Q: What does vdW-DF-C09 give for Pb2Hg2Mn [Fmmm, No. 69]?
A: The total magnetic moment per atom is 0.54 μ_B/atom.

Q: What does DFT-LDA give for CoMnSb2As2 [Pm, No. 6] (under 12 GPa pressure)?
A: The density of states within about 0.2 eV of the Fermi energy is 0.618 states/eV per atom, the spin polarization ratio near the Fermi energy is -44.89 % and the highest spin magnetic moment among all atomic sites is 0.611 μ_B.

Task: estimate the PBEsol0 result for InS (indium(II) sulfide) [P63/mmc, No. 194].
Answer: calculated minimum direct energy gap 2.116 eV
When InS (Pnnm) is measured, the smallest direct gap is 2.45 eV (single crystal, 290 K, electroreflectance).

Q: What does SevenNet-l3i5 (machine-learned potential) give for ordered CuS0.875Se0.125 [P3m1, No. 156]?
A: The lowest optical-branch frequency at the BZ center (negative for an imaginary mode) is 24.32 1/cm.

Q: What does SevenNet-0 (machine-learned potential) give for ordered GaAs0.6Sb0.4 [R3m, No. 160] (biaxial ε_∥ = -1%, (0001) plane)?
A: The elastic strain energy is 1.351 meV/atom and the average in-plane normal stress (+ tensile, − compressive) is -0.848 GPa.

Task: estimate the GW (G0W0@PBE) result for ordered Ga0.5Al0.5Sb [R3m, No. 160].
Answer: calculated minimum direct energy gap 0.940 eV

Q: What does DFT (PBE) give for W2MoO9 [Cmmm] (+1.5% uniaxial strain along [010]) (remark: doubtful: the gap is so narrow that the bands may be inverted)?
A: The reciprocal of the direction-averaged inverse hole effective mass is 1.912 m_0.

Q: What does PET-OMat-S (machine-learned potential) give for Ru2Co3Cu5 [P-6m2] (+2% biaxial strain in the (10-10) plane, other dimensions held)?
A: The elastic strain energy is 10.93 meV/atom and the average in-plane normal stress (+ tensile, − compressive) is 6.871 GPa.

Task: estimate the MACE-MPA-0 (machine-learned potential) result for Mo3Ge2Si4 [Fmm2, No. 42].
Answer: E_f -0.37 eV per atom

Q: What does DFT (PBE) give for BaGe (barium monogermanide) [Cmcm, No. 63] (uniaxially strained by -2% along [100])?
A: The volume is 33.6 A^3/atom.
In the lab, unstrained BaGe (Cmcm) shows a volume of 32.45 Å³/atom (diffraction).

Task: estimate the DFT (PBE) result for TiAl2BaO6 [P4/mmm, No. 123].
Answer: E_f -2.53 eV per atom

Task: estimate the r2SCAN meta-GGA result for Sn4SSeTe2 [P2/m] (+3% biaxial strain in the (001) plane).
Answer: elastic strain energy 10.42 meV/atom and average in-plane normal stress (+ tensile, − compressive) 1.986 GPa

Q: What does optB88-vdW give for HfGeO4 (hafnium germanate) [I41/a, No. 88] (sheared by +4.5% between the [100] and [001] axes) (remark: doubtful)?
A: The average electron effective mass is 0.75 m_0.

Q: What does DFT (PBE) give for PbFCl-type SrFBr?
A: The length of lattice vector a is 4.232 Å, the c lattice constant is 7.595 Å, the crystal density is 4.554 g cm⁻³ and the ⟨d_NN⟩ is 2.770 Å.
In experiments on it, a = 4.218, c = 7.337 Å (PbFCl type).

Q: What does MACE-MPA-0 (machine-learned potential) give for Cd2Zn2O3S [P4/mmm, No. 123]?
A: The E_f is -0.98 eV per atom.

Q: What does SevenNet-l3i5 (machine-learned potential) give for BiScO3 (bismuth scandium oxide) [P3m1, No. 156]?
A: The E_f is -2.20 eV per atom.